Compound & Symmetry & System & Functional & Remark & Result & expt. \\
\hline
(100) perovskite YGaO3 surface & - & - & DFT-r2SCAN & - & IP 6.48 eV & - \\
(10-10) stillwellite-type BaBAsO5 surface & - & - & DFT-r2SCAN & - & surface formation energy 0.51 J m-2 & - \\
Sr2La2O5 & Cmce & - & DFT-PBEsol & - & net magnetization 0.00 μ_B/atom & - \\
(010) Ag2HgSiSeS3 surface & Pc & - & r²SCAN+rVV10 & - & surface formation energy 0.29 J m-2 & - \\
CeTe2S & Cmcm & - & r²SCAN+rVV10 & - & cell volume per atom 28.1 Å³/atom & - \\
(110) Ta4SiTe4 surface & Pbam & - & r²SCAN+rVV10 & - & surface formation energy 0.16 J m-2 & - \\
GeSb2Se4 & R3m & - & r²SCAN+D4 & - & cell volume per atom 26.1 Å³/atom & - \\
Bi2OF4 & C2/c & - & the study of doping limits (r²SCAN+rVV10, against HSE06's band edges) & - & n-type doping limit below the conduction band minimum 1.95 eV; p-type dopability limit above the valence band edge 2.16 eV & - \\
Ba4Ta2O9 & P-62m & - & DFT-HSE06 & - & cell volume per atom 17.3 Å³/atom & Ba4Ta2O9 (P63/m): volume = 17.83 Å³/atom (diffraction) \\
Heusler Cu2ZrAl & Fm-3m & (331) surface & DFT-r2SCAN & - & WF 3.93 eV & - \\
Rh2As & Pnma & Ar interstitial (Ar_i) & DFT-r2SCAN & for that concentration alone, with the framework broken & binding energy of a single interstitial Ar atom -6.69 eV & - \\
Zr4CN3 & Pm-3m & - & DFT-r2SCAN & - & shear modulus of elasticity 171 GPa; elastic modulus 421 GPa & - \\